DFT results

formula; space group; case; theory; remark; result; experimental value
Cu3SbS4; P-43m; in the unit cell of Cu3AsS4; TM; -; calculated energy band gap 0.00 eV; unstrained Cu3SbS4 (famatinite, I-42m): band gap 0.74 eV (298 K)
Mg3RuPd2Pb3; P-62m; -; DFT-HSE06; doubtful: it includes the strain energy of another functional's geometry; formation energy -0.32 eV per atom; -
Lu3CP; Cmcm; -; DFT-HSE06; without LO-TO splitting; highest optical phonon frequency at Γ 453 1/cm; -
calcium orthostannate; Pbam; (010)-plane biaxial strain: +1.5%; DFT-PBEsol; -; "energy relative to the unstrained structure 3.670 meV per atom; avg. in-plane stress (+ = tension) 3.153 GPa"; -
barium fluoride; P4/nmm; uniaxial [110] strain of -1%; HSE06+BSE; -; "EB of the lowest-lying direct exciton 1.196 eV; energy of the first bright exciton 7.278 eV; refractive index n at 589 nm with electron-hole interaction 1.659"; unstrained BaF2 (Fm-3m): refractive index 1.47 (transparent region)
YPd4Cu2Cd; R-3m; -; PET-OMAD-S (machine-learned potential); -; lowest zone-centre optic mode frequency (negative when imaginary) 50.23 1/cm; -
InN; F-43m; -; TM; -; average volume per atom 15.7 Å3/atom; InN (P63mc): volume 15.39 Å³/atom (diffraction)
NiAg3O6; Cmmm; -; CHGNet 0.3.0 (machine-learned potential); doubtful: it relaxed to a cell whose proportions differ from the given one's by over 8%; bulk elastic modulus 117 GPa; -
Mn2Ga5; P4/mbm; (001)-plane biaxial strain: -3%; DFT-PBEsol; -; "DOS within ~0.4 eV of EF 0.475 states/eV per atom; degree of spin polarisation around EF -24.45 %; maximum local spin moment 2.041 μB; avg. in-plane stress (+ = tension) -10.16 GPa"; unstrained Mn2Ga5 (P4/mbm): ordered moment 1.777 μB (for Mn, neutron diffraction)
RbFeF6; R-3m; -; LAK; -; "hole effective mass mh* harmonically averaged over directions 3.981 mₑ; maximum local spin moment 2.630 μB"; -
Sc4Ag2TlAl; R-3m; -; BLYP; -; DOS within ~0.2 eV of EF 0.821 states/eV per atom; -
Rh4AuMg3; P4/mmm; -; vdW-DF-cx; doubtful: it includes the strain energy of another functional's geometry; formation energy -0.24 eV per atom; -
Sr2ZnPAs; Cmc21; -; mBEEF; -; hole effective mass mh* harmonically averaged over directions 0.386 mₑ; -
Ca2AuC; Cmcm; -; PET-MAD-S 1.6 (machine-learned potential); without LO-TO splitting; highest optical phonon frequency at Γ 437 1/cm; -
C28H12F4N4O2S2; P-1; under 4 GPa pressure; HSE06+D3; -; calculated minimum direct energy gap 0.821 eV; -
WSn4C5; P3m1; -; BEEF-vdW; -; average volume per atom 15.9 Å3/atom; -